First-principles data

Compound & Symmetry & Case & experimental value & Functional & Remark & Cell volume per atom [Å³ per atom] \\
\hline
HfTi3O8 & Cmmm & +1.5% biaxial strain in the (010) plane & - & GGA-PBE & - & 11 \\
AlInMgO$_4$ & R3m & - & - & r²SCAN & - & 11 \\
scandium orthoaluminate (ScAlO$_3$) & C2/m & +3% biaxial strain in the (001) plane & unstrained ScAlO3 (Pnma): volume 9.30 Å³/atom (293 K, diffraction) & GGA-PBEsol & - & 12 \\
KLaHfZrO6 & F-43m & - & - & GGA-PBEsol & - & 14 \\
MoW$_3$O$_{12}$ & P4 & -0.5% biaxial strain in the (001) plane & - & GGA-PBEsol & - & 13 \\
Al$_3$ScC$_3$ & P6$_3$/mmc & - & volume 11.68 Å³/atom (diffraction) & GGA-PBE & - & 12 \\
Al$_3$In$_2$P$_2$As$_3$ & Cm & +2.4% uniaxial strain along [001] & - & GGA-PBE & - & 25 \\
Bi$_2$SnTe$_4$ & Cccm & - & - & PET-OMAD-S (machine-learned potential) & - & 34 \\
RuFe2Pd & P4/mmm & -2.4% biaxial strain in the (001) plane & - & GGA-PBE & doubtful & 13 \\
Nb$_2$Si$_4$C$_3$Ge$_3$ & P3m1 & - & - & GGA-PBEsol & - & 16 \\
Zn$_5$HgS$_6$ & P3m1 & - & - & Stillinger-Weber (force field) & - & 21 \\
Mg$_2$STe & P3m1 & - & - & GGA-PBEsol & - & 28 \\
Ge$_2$Ga$_2$Te$_5$ & P-3m1 & - & - & LDA & - & 25 \\
FeSi & Pm-3m & - & - & WC & - & 10 \\
Bi$_2$TeSe & P3m1 & - & - & PBE+D3(BJ) & - & 31 \\
In2TeS & Ima2 & at 3 GPa & - & GGA-PBEsol & - & 25 \\
t-hafnium(IV) oxide & - & at 7.5 GPa & HfO2 (P21/c) at ambient pressure: volume 11.53 Å³/atom (diffraction) & PET-OMAD-S (machine-learned potential) & - & 10 \\
ReSSe & P63mc & - & - & rev-vdW-DF2 & - & 19 \\
AlGaInN$_3$ & P3m1 & - & - & PET-OMat-S (machine-learned potential) & - & 13 \\
Pd$_3$CoGe$_2$ & Amm2 & - & - & PET-OMat-S (machine-learned potential) & - & 15 \\
GeSi$_3$ & Pmm2 & at 3 GPa & - & GGA-PBEsol & - & 20 \\
anatase (titanium(IV) oxide) & - & at 9 GPa & TiO2 (I41/amd) at ambient pressure: volume 11.17 Å³/atom (diffraction) & Buckingham (force field) & - & 11 \\
CaZn2 & P6/mmm & - & - & LDA & - & 20 \\
Ir4GeSi3 & R3 & - & - & LDA & - & 13 \\